Calculated properties

Within linear response in PBEsol, A15 Mo3Ge in #223 is found to have a λ of 0.46. As measured, Mo3Ge (Pm-3n) has an electron–phonon coupling constant of 0.46 (A15, by McMillan's formula, disordered sample, residual resistivity about 45 uohm cm, mu*=0.1).

Within linear response in r²SCAN, Mg6NiRh5 in Immm is found to have an electron-phonon coupling strength from r²SCAN with any correction for spin-orbit interaction of 0.16.

RhAs2O6 in P42/mnm was studied in r²SCAN+DMFT at 600 K (remark: with mostly assumed scattering), where its electronic thermal conductivity κe in the paramagnetic state at 600 K from DMFT equals 14.8 W m⁻¹ K⁻¹.

Tm3Au3Sb4 in I-43d was studied in HSE06, where its lattice thermal conductivity κa at 300 K (Boltzmann transport, HSE06 hybrid functional) equals 1.29 W m⁻¹ K⁻¹, its κL along b at 300 K (BTE, HSE06) equals 1.29 W m⁻¹ K⁻¹, its κL,c (300 K, BTE, HSE06) equals 1.29 W m⁻¹ K⁻¹, its mean free path above which phonons carry half of the heat at 300 K (Boltzmann transport, HSE06) equals 38.8 nm, its directionally averaged lattice thermal conductivity κL of the isotopically pure crystal at 300 K from the HSE06 phonon BTE equals 1.31 W m⁻¹ K⁻¹ and its proportion of heat-carrying phonon scattering due to 4-phonon interactions at 300 K (Peierls-Boltzmann equation, HSE06 hybrid functional) equals 5.4 %.

bismuth tetroxide in #15 was studied in DD-r²SCANH with spin-orbit coupling, where its computed E_gap equals 2.8 eV. When it is measured, the optical gap is 2.0 eV (at an unstated temperature).

Within HSE06, HgAg2SiS4 in #121 is found to have a ΔHf of -0.4 eV per atom.

A (10-11)-oriented surface of Bi2Cs5 in #166 was studied in r2SCAN (remark: perhaps lowered by a distortion), where its surface energy σ equals 0.2 J m-2.

Within rev-vdW-DF2, CaRbSb in #129 is found to have a mass density of 3.42 g cm⁻³ and an E_hull (compound itself excluded from the hull) of -72 meV/atom.

Within r2SCAN, PuGe3 in #221 is found to have a site magnetic moment (max.) of 4.86 μ_B, a μ_0M_s of 0.00 T, a magnitude of the spin polarisation of the Fermi-level density of states of 0.00 % and an E(lowest non-FM order) − E(FM) of -123 meV per magnetic atom.

rutile titania in #136 was studied in HSE06, where its computed E_gap equals 3.4 eV. As measured, it has a band gap of 3.0 eV (rutile, direct).

Within strained cells' stresses (r²SCAN), Ba2AgScO4 in P4/mmm is found to have a longitudinal elastic stiffness given to AMSET of 139 GPa.

Within Boltzmann equation in the hybrid HSE06, GaCd2AgO4 in #121 (temperature: 300) is found to have a HSE06-BTE ⟨κl⟩ at 300 K of 2.21 W m⁻¹ K⁻¹, a κL along the lowest-κ direction at 300 K (HSE06, BTE) of 2.06 W m⁻¹ K⁻¹, a ratio of κL along the most conductive direction to that along the least conductive at 300 K (Boltzmann transport, HSE06) of 1.22, an avg. phonon linewidth/frequency (300 K, BTE, HSE06) of 3.90 % and a κC/(κP + κC) at 300 K (phonon BTE, HSE06) of 8.00 %.

ScHfSn in P4/nmm was studied in r2SCAN, where its mass density equals 8.12 g cm⁻³, its E_hull (compound itself excluded from the hull) equals 6 meV/atom, its cohesive energy equals 5.11 eV per atom and its DOS at the Fermi level equals 0.52 per eV per atom.

RhPd3Bi8 in P2/m was studied in r²SCAN with the coupling to phonons, where its r2SCAN Sommerfeld coefficient equals 18.31 mJ/(mol K²).

Within r2SCAN, WC-type HfS in P-6m2 is found to have a computed E_gap of 0.0 eV.

Sc3Ir4Al in Pmmm was studied in r2SCAN, where its intrinsic resistivity at 300 K equals 6 μΩ-cm.